Calculated properties

In2AlAs3 (space group P3m1), (11-20) surface, 4.3 Å film; DFT-PBE; E_vac − E_CBM: 3.59 eV
ε-InSe (space group No. 187), atomically thin sheet, 1 layer; PBE+D3; E_vac − E_CBM: 4.32 eV [experiment: InSe (layered, R3m): electron affinity 4.45 eV (few layers)]
wurtzite-derived MgGeN2, (100) surface, 5.5 Å film; DFT-PBEsol; E_vac − E_CBM: 3.43 eV
Li2PdH4 (space group No. 139), (101) surface, 7.4 Å film; DFT (LDA); E_vac − E_CBM: 3.93 eV
α-GeSe, atomically thin sheet, 2 layers; DFT-r2SCAN; E_vac − E_CBM: 3.49 eV [experiment: GeSe (Pnma): electron affinity 4.27 eV (ionisation energy less the band gap)]
ordered Mg0.25Zn0.75O (space group No. 160), (11-20) surface, 8.1 Å film; HSEsol; E_vac − E_CBM: 3.62 eV
anhydrite (CaSO4) (space group No. 63), (100) surface, 7.0 Å film; DFT (LDA); E_vac − E_CBM: 2.14 eV
SrMgSe2 (space group No. 123), (110) surface, 5.9 Å film; DFT-r2SCAN; E_vac − E_CBM: 2.92 eV
InGaPAs (space group Cm), (010) surface, 4.1 Å film; DFT-PBE; E_vac − E_CBM: 3.45 eV
Sc2O3 (space group C2/m), (100) surface, 22.5 Å film; DFT-r2SCAN; E_vac − E_CBM: 2.52 eV
Li4BaP2 (space group No. 141), (110) surface, 8.2 Å film; DFT-PBEsol; E_vac − E_CBM: 3.15 eV
antifluorite Na2Se (space group Fm-3m), (110) surface, 9.7 Å film; DFT-r2SCAN; E_vac − E_CBM: 2.19 eV
brucite (H2MgO2), atomically thin sheet, 4 layers; DFT (LDA); E_vac − E_CBM: 0.64 eV
argutite (GeO2), (110) surface, 15.7 Å film; PBE+D3(BJ); E_vac − E_CBM: 6.30 eV
ZrSSe (space group No. 156), atomically thin sheet, 3 layers; DFT (LDA) (remark: doubtful); E_vac − E_CBM: 5.47 eV
CrBr2Cl, sheet; DFT-PBEsol; E_vac − E_CBM: 4.67 eV
Y3Sc2InN6, film, in (010) orientation,, about 7 Å thick ({110} on the underlying tetragonal axes), with La for the outermost Y; AM05; E_vac − E_CBM: 1.23 eV
In2Te5 (space group No. 36), atomically thin sheet, 2 layers; PBEsol+D3; E_vac − E_CBM: 4.02 eV
GaAl2P2N (space group Imm2), (100) surface, 3.6 Å film; PBE0@PBE; E_vac − E_CBM: 3.43 eV
PbSO3 (space group Pnma), (001) surface, 10.2 Å film; DFT (LDA); E_vac − E_CBM: 3.00 eV
β-Ga2O3 (space group C2/m), (100) surface, 18.2 Å film; DFT-PBE; E_vac − E_CBM: 5.05 eV [experiment: electron affinity 4 eV (single crystal, (100) face, photoemission spectroscopy)]
MgZn2O3 (space group No. 44), (010) surface, 4.9 Å film; HSE06@PBE; E_vac − E_CBM: 3.83 eV
InBeN (space group No. 64), (001) surface, 5.0 Å film; DFT-r2SCAN; E_vac − E_CBM: 3.29 eV
chalcopyrite CuAlSe2 (space group No. 122), (110) surface, 10.0 Å film; RPBE; E_vac − E_CBM: 3.88 eV
LaScAl2O6 (space group No. 44), (100) surface, 10.7 Å film; DFT (LDA) (remark: doubtful: the cells may differ in a second way, such as a distortion that only some of them made, so their differences needn't come from the stated change); E_vac − E_CBM: 2.42 eV
MgZn2Se3 (space group No. 156), (11-20) surface, 8.1 Å film; DFT-r2SCAN; E_vac − E_CBM: 3.44 eV
ordered Mg0.5Zn0.5O (space group No. 160), (11-20) surface, 9.8 Å film; DFT-PBE; E_vac − E_CBM: 3.67 eV
ScAlN2 (space group R3m), (11-20) surface, 11.5 Å film; DFT-r2SCAN; E_vac − E_CBM: 1.93 eV
MoCrO5S (space group No. 6), atomically thin sheet, 2 layers; HSEsol (remark: doubtful); E_vac − E_CBM: 7.44 eV
wurtzite GaN (space group No. 186), (10-10) surface, 5.5 Å film; DFT (LDA); E_vac − E_CBM: 4.17 eV [experiment: electron affinity 4.06 eV ((10-10) face, scanning tunnelling spectroscopy in vacuum)]
ordered Cs0.5K0.5Br (space group No. 166), (11-20) surface, 5.0 Å film; DFT-HSE06; E_vac − E_CBM: 1.35 eV
WSTe (space group No. 160), atomically thin sheet, 2 layers; DFT (LDA) (remark: doubtful); E_vac − E_CBM: 5.88 eV